DFT results

tetragonal YSc4N5 (I4/mmm, No. 139), Y-site Hf (HfY), 1 of 5 replaced
functional: r2SCAN
DOS within ~0.4 eV of E_F: 0.072 states/eV per atom

trigonal HfSSe (P-3m1, No. 164), S-site P (PS), 1 of 8 replaced
functional: PBE
remark: doubtful
net spin magnetization integrated over the cell: 0.134 μ_B
largest atomic spin magnetic moment: 0.037 μ_B

monoclinic TaSnSe4 (P2/m, No. 10)
functional: LDA
DOS within ~0.4 eV of E_F: 0.372 states/eV per atom

monoclinic Pt4Pd (C2/m, No. 12), (100) surface plane, 12.0 Å thick
functional: PBEsol
E_vac − E_F: 5.62 eV

rhombohedral LiInAsCl (R3m, No. 160), (11-20) surface plane, 8.4 Å thick
functional: revPBE
electron affinity (EA): 3.50 eV

monoclinic gallium niobate (GaNbO4) (C2/m, No. 12), (110) surface plane, 7.2 Å thick
functional: PBEsol
ionisation energy: 7.36 eV

RhGe (Pnma)
functional: r2SCAN
remark: doubtful: it includes the strain energy of another functional's geometry
E_f: -0.56 eV atom⁻¹
lab value: formation enthalpy -110 kJ/mol (by direct synthesis calorimetry)

cubic boron nitride (BN) (F-43m, No. 216), (110) surface plane, 6.4 Å thick
functional: HSEsol
calculated band gap: 3.60 eV
lab value: bulk BN (zincblende, F-43m): band gap 6.4 eV (300 K)

orthorhombic ordered ZnSe0.25S0.5Te0.25 (Amm2, No. 38)
functional: optB88-vdW
calculated band gap: 0.70 eV

zinc sulphide (ZnS), film, in (10-10) orientation,, thickness: approx. 10 Å
functional: HSE06
calculated band gap: 3.53 eV

orthorhombic NbVN2 (Pmm2, No. 25), neutral Nb-on-vanadium antisite (Nb_V), 32-atom supercell, elemental reference states
functional: MACE-MPA-0 (machine-learned potential)
E_form: -0.33 eV

orthorhombic NbPSe (Immm, No. 71), (100) surface plane, 3.4 Å thick
functional: PBE
E_vac − E_F: 4.40 eV